When a carbon-for-oxygen substitution in Y₃ScO in R3̄m (sublattice concentration 1/7) is calculated with r2SCAN, the mean density of states in a window of roughly ±0.4 eV centred on EF is 1.200 states/eV per atom.
We ran TM on BaIr2B2 in I4/mmm and found that its mean density of states in a window of roughly ±0.4 eV centred on EF is 0.283 states/eV per atom.
When a sheet of SnZnSSe is calculated with r2SCAN, the computed maximum gap around the Fermi energy is 2.044 eV and the computed HOMO-LUMO energy gap ΔEHL is 2.044 eV.
When a (001) film of YSc2Te4 (about 13 Å thick (on the ordered crystal's own axes)) is calculated with HSE06, the work function is 4.69 eV.
We ran HSE06 on a (101̄0)-oriented surface of Ca₃Mg₄ in P6₃/m (8.1-Å-thick slab) and found that its work function is 2.84 eV.
We ran HSE06 on the (101) surface of Mg3Au2In in P4/mmm (12.5 Å film) and found that its mean density of states in a window of roughly ±0.2 eV centred on EF is 0.289 states/eV per atom.
When Pd₃CuIn₂ in P4/mmm is calculated with HSE06, the mean density of states in a window of roughly ±0.2 eV centred on EF is 0.320 states/eV per atom.
When an arsenic-for-sulfur substitution (site 2 of 3) in BeZn₅S₃Se₃ in Cm (sublattice concentration 1/9) is calculated with SCAN+rVV10 (remark: doubtful: it includes the strain energy of another functional's geometry), the substitution energy is 2.73 eV.
When the (110) surface of CoPdAs6 in C2/m (8.9 Å film) is calculated with r2SCAN, the mean density of states in a window of roughly ±0.2 eV centred on EF is 0.298 states/eV per atom.
When an yttrium-for-barium substitution in Ba₂LaTaO₆ in R3̄ (doped with 25% yttrium) is calculated with HSE06, the computed maximum gap around the Fermi energy is 4.700 eV and the computed HOMO-LUMO energy gap ΔEHL is 0.000 eV.
When Cs₂K₂CdAs₂ in R3̄m is calculated with HSE06, the arithmetic mean of the Voigt and Reuss shear moduli is 5.75 GPa, the polycrystalline Young's modulus (Hill) is 15.13 GPa, the stiffness matrix element C11 is 22.72 GPa, the stiffness matrix element C12 is 7.70 GPa, the stiffness matrix element C13 is 8.11 GPa and the stiffness matrix element C33 is 30.27 GPa.
We ran HSE12s on a (112̄0)-oriented surface of PbSb2O6-type manganese antimonate (5.2-Å-thick slab) (remark: doubtful: the cell's symmetry or starting geometry may have kept it from a lower structure) and found that its net magnetization is 0.33 μB per atom.
We ran DD-RSH-CAM on Si substituting for C in trigonal silver fulminate (AgNCO) in R-3 (1 in 6) and found that its computed maximum gap around the Fermi energy is 3.813 eV and its computed HOMO-LUMO energy gap ΔEHL is 3.813 eV.
We ran r2SCAN on Pt2Zn4AlSi in P-6m2 and found that its mean density of states in a window of roughly ±0.2 eV centred on EF is 0.142 states/eV per atom.
When a neutral chlorine vacancy (site 1 of 2) in LiAg₂BiCl₆ in R3 (30-atom simulation cell) is calculated with PBEsol, the total magnetization of the cell is 1 μ_B and the maximum spin magnetic moment on a single atom is 0.315 μ_B.
We ran HSE06 on an iridium-for-palladium substitution in SrPdPO₅ in C2/c (sublattice concentration 1/4) and found that its mean density of states in a window of roughly ±0.4 eV centred on EF is 0.005 states/eV per atom, its total magnetization of the cell is 1 μ_B and its maximum spin magnetic moment on a single atom is 0.315 μ_B.
When a sheet of ordered InTe₀.₂₅Se₀.₃₇₅S₀.₃₇₅ in Cm (2-layer slab) is calculated with r2SCAN+D3(BJ)-ATM (remark: doubtful), the conduction band minimum below the vacuum level is 4.21 eV.
We ran WC on a neutral palladium antisite on the zinc site (next to 4 Pd and 4 Zn) in TiPdZn₂ in F4̄3m (32-atom supercell, referenced to the pure elements) (remark: doubtful: it includes the strain energy of another functional's geometry) and found that its ΔEf is 0.11 eV.
We ran r2SCAN on ordered Sn₀.₂₅Ge₀.₇₅ in R3m and found that its mean density of states in a window of roughly ±0.2 eV centred on EF is 0.038 states/eV per atom.
We ran HSE06 on the (010) surface of Fe5Ni in C2/m (10.9 Å film) (remark: not the ground state) and found that its computed E_gap is 0.00 eV.
We ran MACE-MPA-0 (machine-learned potential) on an indium-for-cobalt substitution in FeSi-type cobalt monosilicide (sublattice concentration 1/16) and found that its substitution energy is 4.82 eV.
We ran HSE06 on Co₄BC in Fdd2 and found that its volume is 8.8 Å³/atom.
When CoCuAl in P3m1 is calculated with EAM (force field) (remark: doubtful: it relaxed to a cell whose proportions differ from the given one's by over 8%), the stiffness matrix element C44 is 25.58 GPa and the ν_VRH is 0.338.
We ran HSE06 on a neutral oxygen vacancy (2-fold site) in PbTi₂O₅ in Pmmn (32-atom simulation cell) and found that its computed maximum gap around the Fermi energy is 2.117 eV and its computed HOMO-LUMO energy gap ΔEHL is 1.521 eV.
We ran r2SCAN on a lead-for-silver substitution in Ba₄Ag₂Ga in R3̄m (sublattice concentration 1/8) and found that its substitution energy is -0.92 eV.
We ran r2SCAN on a sulfur-for-phosphorus substitution (site 2 of 4) in In₆GaP₇ in P1 (sublattice concentration 1/14) (remark: doubtful) and found that its substitution energy is 0.28 eV.
We ran HSE06 on a (112̄0)-oriented surface of BaIrNiZn in R3m (6.4-Å-thick slab) (remark: doubtful: it includes the strain energy of another functional's geometry) and found that its surface energy is 0.97 J m-2.
We ran PBEsol on ramsdellite titanium dioxide and found that its volume is 11.3 Å³/atom. Experimentally, it has a volume of 11.43 Å³/atom (diffraction).
We ran r2SCAN on SnHgS₂ in P3̄m1 and found that its volume is 26.7 Å³/atom.
We ran MS1 on a (0001) film of dihafnium selenide (around 12 angstroms thick, outermost hafnium swapped out for titanium) (remark: doubtful) and found that its work function is 3.76 eV.
When gamma-H₄NI is calculated with r2SCAN+D3(BJ) (remark: doubtful), the harmonic average of the effective mass of holes over crystal directions is 1.163 m_e.
When Zr8Ga4BC3 in R-3m is calculated with r2SCAN, the volume is 17.1 Å³/atom.